Cs2ZnF5 (P4/mmm), biaxially strained by -1% in the (001) plane by PBEsol -> calculated band gap E_g 0.00 eV
NbWIrO9 (P3m1) by r2SCAN -> cell volume per atom 13.8 A^3/atom
LaPtAsF (P4/nmm) by PBEsol -> B_0 117 GPa
AgGaSe2 (Pmn21), on the lattice of InGaSe2 by LDA -> density of states within about 0.4 eV of the Fermi energy 0.404 states/eV per atom
mercury(II) cyanamide (P21/c), ε_[001] = -1.2%, uniaxial by r²SCAN+rVV10 -> cell volume per atom 14.9 A^3/atom; vs expt.: unstrained HgCN2 (P21/c): volume = 15.25 Å³/atom (diffraction)
In3Al3Sb2As4 (P3m1) by HSE06 (remark: without LO-TO splitting) -> highest phonon wavenumber at q = 0 (without LO–TO splitting) 372 cm^-1
Hg2SeTe (Pmm2), on the lattice of Cd2SeTe by LDA -> calculated band gap E_g 0.00 eV
InGa3PSb3 (Amm2) by PET-MAD-S 1.6 (machine-learned potential) (remark: without LO-TO splitting) -> highest phonon wavenumber at q = 0 (without LO–TO splitting) 284 cm^-1